DFT results

1T-hafnium diselenide, +1% biaxial strain in the (0001) plane
functional: PBE+D3(BJ)
volume per atom: 24.6 Å^3/atom

Ca4PSbO (space group I4mm), +1.6% biaxial strain in the (001) plane
functional: PBE+D3(BJ)
volume per atom: 24.0 Å^3/atom

alpha-sodium disulfide
functional: DFT (PBE)
volume per atom: 22.9 Å^3/atom
measured: NaS (R-3m): volume 26.23 Å³/atom (diffraction)

GeBiSbTe4 (space group P2/m), +2% biaxial strain in the (100) plane
functional: PET-OMat-S (machine-learned potential)
volume per atom: 31.4 Å^3/atom

BaLiAs (space group P-6m2), -2.4% biaxial strain in the (0001) plane
functional: RPBE
volume per atom: 27.6 Å^3/atom

Al2WTaN4 (space group P3m1)
functional: DFT (PBEsol)
volume per atom: 11.4 Å^3/atom

SnEuO2S (space group P4/mmm)
functional: DFT (PBEsol)
volume per atom: 16.9 Å^3/atom

SnAg2CSiO7 (space group P21/m)
functional: DFT (PBEsol)
volume per atom: 13.3 Å^3/atom

Pb2OF2 (space group C2/m)
functional: r²SCAN+rVV10
volume per atom: 19.5 Å^3/atom
measured: Pb2OF2 (P42/nmc): volume 19.02 Å³/atom (diffraction)

HfZrSi2O8 (space group I-4m2)
functional: SevenNet-0+D3(BJ) (machine-learned potential)
volume per atom: 11.0 Å^3/atom

InGa4P4Sb (space group R3m), -1% uniaxial strain along [0001]
functional: DFT (LDA)
volume per atom: 22.3 Å^3/atom

TaTiGeSi3 (space group C222), -3% biaxial strain in the (010) plane
functional: DFT (r2SCAN)
volume per atom: 14.0 Å^3/atom

NiCoIrSi6 (space group Imm2)
functional: DFT (PBEsol)
volume per atom: 13.5 Å^3/atom

Rb2SnI6 (space group Fm-3m), +2.4% biaxial strain in the (001) plane
functional: PET-MAD-S 1.6 (machine-learned potential)
volume per atom: 44.0 Å^3/atom
measured: unstrained Rb2SnI6 (Fm-3m): volume 43.36 Å³/atom (diffraction)

Sn2GeSiO8 (space group Pm)
functional: rigid-ion Morse (force field)
volume per atom: 10.4 Å^3/atom

SnPbAs2 (space group R3m), at 1 GPa
functional: PET-OMAD-S+D3(BJ) (machine-learned potential)
volume per atom: 30.2 Å^3/atom